DFT results

matlockite-type SrFBr
functional: GLLB-SC
theoretical smallest direct gap: 8.689 eV

CuAu-ordered In₀.₅Ga₀.₅P in P4̄m2, +1% biaxial strain in the (001) plane
functional: HSE06@PBE
theoretical smallest direct gap: 1.690 eV
observed: unstrained In0.5Ga0.5P (alloy, F-43m): band gap 1.85 eV (direct)

rutile tin dioxide, -1.5% biaxial strain in the (001) plane
functional: HSE03
theoretical smallest direct gap: 2.648 eV
observed: unstrained SnO2 (P42/mnm): band gap 3.6 eV (0 K)

rhombohedral CaCN₂ (calcium cyanamide) in R3̄m
functional: GW (G₀W₀@PBE)
theoretical smallest direct gap: 6.191 eV

tetragonal ordered Ge₀.₅Si₀.₅C in P4̄m2
functional: GW (G₀W₀@PBEsol)
theoretical smallest direct gap: 2.597 eV

trigonal GaAlBAs₃ in P3m1, +1% biaxial strain in the (11-20) plane
functional: HSE03
theoretical smallest direct gap: 0.690 eV

dolomite (CaMgC₂O₆)
functional: LDA
theoretical smallest direct gap: 5.390 eV

cubic barium fluoride in Fm3̄m, at 2 GPa
functional: GW (G₀W₀@PBEsol)
theoretical smallest direct gap: 10.05 eV
observed: BaF2 (Fm-3m) at ambient pressure: smallest direct gap 11.0 eV (far-UV reflectance)

Sc2GaN3 in I4/mmm
functional: WC
theoretical smallest direct gap: 0.451 eV

beta-lithium antimonide, -1.6% uniaxial strain along [110]
functional: PBE0@PBE
theoretical smallest direct gap: 3.826 eV
observed: Li3Sb (Fm-3m): smallest direct gap 3.1 eV (film, optical)

cubic boron nitride, -2% biaxial strain in the (110) plane
functional: HSE06@PBE
theoretical smallest direct gap: 10.40 eV
observed: BN (hexagonal (layered), P63/mmc): smallest direct gap 6.42 eV (film, 300 K, photocurrent excitation spectroscopy)

zinc-blende CdS in F-43m
functional: PBEsol
theoretical smallest direct gap: 0.971 eV
observed: band gap 2.42 eV (sphalerite, 298 K)

tetragonal SnSi₂ in I4̄m2
functional: HSE03
theoretical smallest direct gap: 0.678 eV

K2PtBr4 in P4/mmm, -2% biaxial strain in the (001) plane
functional: LDA
theoretical smallest direct gap: 1.287 eV

tetragonal CaBe₂N₂ in I4/mcm
functional: LAK
theoretical smallest direct gap: 3.265 eV

AlSb (aluminum antimonide)
functional: HSE06
theoretical smallest direct gap: 2.261 eV
observed: smallest direct gap 2.22 eV (zincblende)